γ-Bi2Sn2O7; B3LYP; calculated lowest direct band-gap energy E_dir: 4.655 eV
W2Si3C5 in R3m, no. 160, +2% uniaxial strain along [0001]; SCAN; D(E) averaged from about 0.2 eV below to about 0.2 eV above E_F: 0.265 states/eV per atom
ordered Zr0.5Ti0.5O2 in Cmmm, no. 65, +1.6% biaxial strain in the (100) plane, other dimensions held; PBEsol; lowest ω_opt(Γ) (< 0 if imaginary): -245.8 1/cm
HfZrCN in Pmm2, no. 25; PBE; a-axis lattice constant: 3.244 angstrom; lattice constant b: 5.447 angstrom; lattice parameter c: 5.605 angstrom; crystal density: 9.917 g cm⁻³; nearest-neighbor distance averaged over all atoms: 2.304 angstrom
Li2MgPb in P6_3/mmc, no. 194; MACE-MPA-0 (machine-learned potential) (remark: without LO-TO splitting); highest phonon wavenumber at q = 0 (without LO–TO splitting): 352 1/cm
ordered Ge0.125Si0.875 in P-43m, no. 215, -2.25% biaxial strain in the (001) plane; PBE; lowest ω_opt(Γ) (< 0 if imaginary): 113.1 1/cm
RuCoNi2 in C2/m; LAK (remark: doubtful: it includes the strain energy of another functional's geometry); enthalpy of formation: 0.43 eV atom⁻¹
ordered CaCl1.5Br0.5 in P3m1, no. 156; PET-MAD-S 1.6+D3(BJ) (machine-learned potential); V/N: 28.6 Å^3/atom
ordered Ge0.25Si0.75O2 in C2, no. 5, -1.2% biaxial strain in the (001) plane; r2SCAN; V/N: 14.1 Å^3/atom
PtPd3Si4 in Pm, +3.6% biaxial strain in the (010) plane, other dimensions held; AM05; D(E) averaged from about 0.2 eV below to about 0.2 eV above E_F: 0.291 states/eV per atom
jadeite (NaAlSi2O6); PBEsol; mean distance between the aluminum site and the 6 closest atoms: 1.937 angstrom
Ni2AgCuAl2 in Amm2, +2.4% biaxial strain in the (001) plane; AM05; D(E) averaged from about 0.2 eV below to about 0.2 eV above E_F: 0.397 states/eV per atom; strain energy per atom: 15.26 meV per atom; average in-plane stress (tensile positive): 6.169 GPa
ZrMo3N4 in P-3m1, no. 164, +3.38% shear strain between [1-100] and [0001]; PBEsol; D(E) averaged from about 0.2 eV below to about 0.2 eV above E_F: 0.383 states/eV per atom; strain energy per atom: 9.893 meV per atom; tangential stress: 9.040 GPa
La2PtAlGe2 in Imm2, no. 44; PET-OMAD-S (machine-learned potential); enthalpy of formation: -0.93 eV atom⁻¹
CuPt-ordered Ga2PAs in R3m; GW (G0W0 from PBE); calculated lowest direct band-gap energy E_dir: 1.552 eV [expt.: GaP0.5As0.5 (alloy, F-43m): smallest direct gap 2.04 eV (polycrystal, 1e+17 carriers per cm³, 300 K, electroreflectance)]
ordered GaP0.2As0.8 in R3m, no. 160; PBEsol; directional harmonic mean hole mass ⟨1/m_h*⟩⁻¹: 0.072 m_0
ScInAlN3 in P3m1, +5.4% shear strain between [1-100] and [0001]; AM05; calculated lowest direct band-gap energy E_dir: 1.355 eV
YMn3Nb3Ge6 in P6mm, no. 183, -1.6% biaxial strain in the (0001) plane; PBEsol; a-axis lattice constant: 5.295 angstrom; lattice parameter c: 8.412 angstrom; crystal density: 7.871 g cm⁻³; nearest-neighbor distance averaged over all atoms: 2.551 angstrom; shortest bond length from Nb to its first coordination sphere: 2.648 angstrom; maximum distance from Nb to its first-shell neighbors: 2.768 angstrom
In2AlGaAs4 in Pm, no. 6, +1.5% uniaxial strain along [100]; PBEsol; a-axis lattice constant: 7.273 angstrom; lattice constant b: 4.121 angstrom; lattice parameter c: 20.39 angstrom; crystal density: 5.102 g cm⁻³; nearest-neighbor distance averaged over all atoms: 2.504 angstrom; shortest bond length from Al to its first coordination sphere: 2.460 angstrom
10H-SiC in P3m1, no. 156, +2% uniaxial strain along [1-100], other dimensions held; GFN1-xTB (tight binding); calculated lowest direct band-gap energy E_dir: 2.959 eV [expt.: unstrained SiC (3C, F-43m): smallest direct gap 6.0 eV (298 K)]
PbZnSeTe in R3m, no. 160; PBE; static ε_r: 12.0
AgBiGe2P4 in I-4, no. 82, +2% biaxial strain in the (001) plane; LDA; V/N: 22.4 Å^3/atom
lonsdaleite (C); GW (G0W0 from PBE); calculated band gap: 4.60 eV [expt.: C (diamond, Fd-3m): band gap 5.47 eV]
KSbSeTe, two-dimensional crystal; MACE-MPA-0 (machine-learned potential); enthalpy of formation: -0.59 eV atom⁻¹
Hf3SnO8 in Immm, no. 71; MACE-MPA-0 (machine-learned potential); V/N: 12.7 Å^3/atom
B2 PtAl in Pm-3m, no. 221; PBE (remark: without LO-TO splitting); highest phonon wavenumber at q = 0 (without LO–TO splitting): 210 1/cm
Mg2VAs2O9 in I4cm, no. 108; r2SCAN; calculated band gap on the k-point mesh, which may exceed the true gap (0 if below 0.1 eV): 2.07 eV
Zn2Cd2SeTe3 in C2, no. 5; PET-OMAD-S+D3(BJ) (machine-learned potential); enthalpy of formation: -0.35 eV atom⁻¹
tetragonal GeO2, +1.6% biaxial strain in the (001) plane, other dimensions held; rigid-ion Morse (force field); strain energy per atom: 8.635 meV per atom; average in-plane stress (tensile positive): 8.737 GPa
ordered Si3.5Ge0.5C3 in Cm, no. 8, at 2 GPa; PET-OMAD-S (machine-learned potential); V/N: 11.7 Å^3/atom
NaYBi6 in P4/mmm, -3% biaxial strain in the (001) plane, other dimensions held; PBEsol; nearest-neighbor distance averaged over all atoms: 3.310 angstrom; shortest bond length from Y to its first coordination sphere: 3.310 angstrom; maximum distance from Y to its first-shell neighbors: 3.421 angstrom
theta-TaN, -1% biaxial strain in the (0001) plane; PBE; D(E) averaged from about 0.2 eV below to about 0.2 eV above E_F: 0.031 states/eV per atom; strain energy per atom: 5.514 meV per atom; average in-plane stress (tensile positive): -8.341 GPa